formula; symmetry; system; functional; calculated energy band gap [eV]; experimental value
monoclinic Al7Ga2P3As6; Cm; -1.5% uniaxial strain along [100]; PBEsol; 1.12; -
monoclinic NiAl2; P21/m; +1.12% shear strain between [100] and [010]; PBE; 0.00; -
rhombohedral Ga2TeSe; R3m; -; LDA; 0.22; GaTe0.5Se0.5 (alloy, monoclinic, C2/m): band gap = 1.8 eV (nanostructure, photoluminescence)
cubic zinc metatitanate; Pm-3m; at 3 GPa; WC; 0.00; ZnTiO3 (R-3) at ambient pressure: band gap = 3.06 eV
VCo2NiSi2; P21/m; -1% uniaxial strain along [001]; revPBE; 0.00; -
orthorhombic HfTi3Si4; Pmm2; -; PW91; 0.00; -
tetragonal aluminum niobate; P-4m2; on the lattice of ScNbO4; PBEsol; 1.82; -
cubic strontium titanate; -; +0.8% uniaxial strain along [111]; GW (G₀W₀@PBE); 3.31; unstrained SrTiO3 (Pm-3m): band gap = 3.2 eV (298 K)
monoclinic Si4GeSn3; P2; +2.25% shear strain between [001] and [010]; PBE; 0.00; -
hexagonal MgSc2C2; P-6m2; -1% biaxial strain in the (0001) plane; revTPSS; 0.00; -
rhombohedral LiAgNb2O6; R3; +3.6% biaxial strain in the (0001) plane; HSE06@PBE; 4.54; -
monoclinic Mg2YNbO6; Cc; -; r2SCAN+rVV10; 3.84; -